Formula, Symmetry, Method, Result, experiment
Li2Ti2VN5, P21/c, r2SCAN, heat of formation -1.36 eV per atom, -
HfAl, P4/mmm, "the learned potential PET-MAD, at its own relaxed structure and not DFT's", volume V after geometry optimisation with a machine-learned force field 18.42 Å3/atom; MLIP formation energy (MLIP-relaxed structures) -0.419 eV per atom; ΔE_MLIP vs. competing phases (all phases MLIP-relaxed) 54 meV per atom, HfAl (Cmcm): formation enthalpy = -79.79 kJ/mol (direct synthesis calorimetry)
GdBrCl, P6_3mc, r²SCAN+rVV10, volume 27.8 Å3/atom, -
SrSc2SiO6, P-1, r2SCAN, volume 13.2 Å3/atom, -